Task: estimate the PBEsol+D3 result for Rb2CaMgSb2 in P-4m2 (-1% uniaxial strain along [001]).
Answer: m_e* 0.15 m0

Task: estimate the GGA-PBEsol result for LaZrSbO6 in P312, No. 149.
Answer: VRH shear modulus G 53.37 GPa, VRH-averaged elastic modulus E 141.4 GPa, elastic stiffness constant C11 247.9 GPa, elastic stiffness constant C12 127.7 GPa and elastic stiffness constant C13 94.94 GPa

Q: What does GGA-PBEsol give for MgHfCu4 in F-43m, No. 216?
A: The theoretical bandgap is 0.00 eV.

Task: estimate the TPSS result for platinum monogermanide in P63/mmc, No. 194.
Answer: volume 17.2 Å³ per atom
Measurements on PtGe (Pnma) find a volume of 16.08 Å³/atom (diffraction).

Task: estimate the r2SCAN meta-GGA result for 15R-silicon carbide (+0.8% [1-100] uniaxial strain).
Answer: lattice parameter a 3.095 Å, unit-cell parameter c 37.74 Å, mass per unit volume 3.206 g cm⁻³, mean NN distance 1.887 Å, minimum first-shell coordination distance d_min of C 1.886 Å and longest C–X distance (X = first-shell neighbor) 1.894 Å
Measurements on unstrained SiC (15R, R3m) find a = 3.079 Å and a density of 3.21 g/cm³.

Task: estimate the WC result for β-zirconium monosilicide (-3% [001] uniaxial strain).
Answer: density of states N(E) averaged over approximately E_F ± 0.2 eV 0.268 states/eV per atom and Fermi velocity averaged over the Fermi surface 4.982 10⁵ m/s

Q: What does r2SCAN meta-GGA give for BaNi2Zn3 in Cmcm (+3.38% shear strain between [001] and [010])?
A: The mean NN distance is 2.572 Å, the minimum first-shell coordination distance d_min of Zn is 2.429 Å and the longest Zn–X distance (X = first-shell neighbor) is 2.843 Å.

Task: estimate the GGA-PBEsol result for SiAl2C in R-3m (remark: without LO-TO splitting).
Answer: highest optical phonon frequency at Γ 618 1/cm

Task: estimate the HSE06 hybrid DFT result for Fe2PtAl3 in P4/mmm, No. 123 (uniaxial strain ∥ [100]: +2%, transverse dimensions constant).
Answer: density of states N(E) averaged over approximately E_F ± 0.2 eV 0.381 states/eV per atom, spin polarization near the Fermi level -11.46 % and highest spin moment of any atom 2.112 Bohr magnetons

Task: estimate the HSE06 hybrid DFT result for V2Pd3Pt3 in Fmmm, No. 69.
Answer: density of states N(E) averaged over approximately E_F ± 0.2 eV 0.476 states/eV per atom, spin polarization near the Fermi level 32.74 %, VRH shear modulus G 97.47 GPa, VRH-averaged elastic modulus E 252.4 GPa, highest spin moment of any atom 1.983 Bohr magnetons and Poisson's ratio (Voigt–Reuss–Hill average) 0.295

Task: estimate the SevenNet-0 (machine-learned potential) result for Au8Sn3 in C2/m, No. 12 (remark: doubtful: it relaxed to a cell whose proportions differ from the given one's by over 8%).
Answer: volume 20.5 Å³ per atom

Q: What does GGA-PBEsol give for MgCdBeZnS4 in I-4?
A: The formation energy per atom is -0.96 eV atom⁻¹.